Calculated properties

r2SCAN run on ReHoB₄ (Pbam) finished: atomic volume = 10 A^3/atom
r²SCAN+rVV10 run on Y₂Ca₂O₅ (R3̄m) finished: atomic volume = 14 A^3/atom
r2SCAN run on Sb₄B₃N₃ (P321) finished: atomic volume = 23 A^3/atom
r2SCAN run on Li4Be3ZnSb4 (I-42m) finished: atomic volume = 18 A^3/atom
r²SCAN+rVV10 run on GaNi₁₂Te₂₀Cl₃ (C2/m) finished: atomic volume = 24 A^3/atom
HSEsol run on HfSrF₆ (Fm3̄m) finished: atomic volume = 21 A^3/atom [observed: HfSrF6 (P21/c): volume 15.94 Å³/atom (293 K, diffraction)]
r2SCAN run on GaMgY₄Si₂ (I4/mcm) finished: atomic volume = 24 A^3/atom
r2SCAN run on GaRh3Se6 (I41/amd) finished: atomic volume = 21 A^3/atom
HSE06 run on PtRb₂S (Cmcm) finished: atomic volume = 30 A^3/atom
r²SCAN+rVV10 run on Zr4Ni4Sn3Sb (P-43m) finished: atomic volume = 19 A^3/atom
r2SCAN run on Pd₃MnTc₂ (P6̄2m) finished: atomic volume = 14 A^3/atom
r²SCAN+rVV10 run on BiPbPt (F4̄3m) finished: atomic volume = 26 A^3/atom
r²SCAN+rVV10 run on In₂₆MoP₂₇ (F4̄3m) finished: atomic volume = 25 A^3/atom
r2SCAN run on Ta₂N₃ (Cmcm) finished: atomic volume = 10 A^3/atom
r²SCAN+rVV10 run on Zn₂Bi₆Te₄Se₂S₅ (P3m1) finished: atomic volume = 28 A^3/atom
r2SCAN run on AuPd₂Ca₅ (I4/mcm) finished: atomic volume = 27 A^3/atom
r²SCAN+rVV10 run on In₂MgK₂Cs₂As₄ (C2/m) finished: atomic volume = 33 A^3/atom
HSEsol run on GaZn₁₅Mg₁₅NaTe₃₂ (P1) finished: atomic volume = 31 A^3/atom
r2SCAN run on Pd3Au3Zn2Al4 (Immm) finished: atomic volume = 15 A^3/atom
r²SCAN+U run on Mn₅Si₃O₁₂ (I4₁/acd) finished: atomic volume = 10 A^3/atom [observed: Mn5Si3O12 (Ia-3d): volume 10.40 Å³/atom (diffraction)]
r2SCAN run on Sc₂Cu₂Sr₃O₅Te₂ (I4/mmm) finished: atomic volume = 17 A^3/atom
r²SCAN+rVV10 run on chalcopyrite silver indium disulfide (I4̄2d) finished: atomic volume = 24 A^3/atom [observed: volume 24.16 Å³/atom (diffraction)]
r2SCAN run on Sn₂VTi₂C₂ (P3̄m1) finished: atomic volume = 15 A^3/atom
r2SCAN run on InNi₂₁B₂₀ (Pm3̄m) finished: atomic volume = 9 A^3/atom [observed: volume 8.79 Å³/atom (293 K, diffraction)]
r2SCAN run on LiAlSi2O6 (C2/c) finished: atomic volume = 10 A^3/atom [observed: volume 9.74 Å³/atom (diffraction)]
r2SCAN run on AlPd₂Mg₂ (I4/mmm) finished: atomic volume = 16 A^3/atom
r2SCAN run on Mg₇Ac₄Ge₆ (C2/m) finished: atomic volume = 25 A^3/atom
r2SCAN run on Ni₅TiTe₂ (I4/mmm) finished: atomic volume = 17 A^3/atom
r2SCAN run on CuPd₂ (I4/mmm) finished: atomic volume = 14 A^3/atom
r2SCAN run on Al₃Sr₃Ge₂SbO₁₄ (P321) finished: atomic volume = 13 A^3/atom
r²SCAN+rVV10 run on Li₆Bi₈O₂₄ (P1̄) finished: atomic volume = 13 A^3/atom
r²SCANh run on NiB₃₂As₃₂ (P4̄3m) finished: atomic volume = 14 A^3/atom